Simulation summary

Q: What does DFT-HSE06 give for Ba2OTe in P3m1, no. 156?
A: The calculated direct gap E_g,dir is 2.018 eV.
In experiments on Ba2OTe (P4/nmm), the band gap is 2.93 eV (single crystal, optical absorption edge).

Task: estimate the PBE+D3 result for InGaPAs in C2 (C2 order).
Answer: calculated band gap 0.16 eV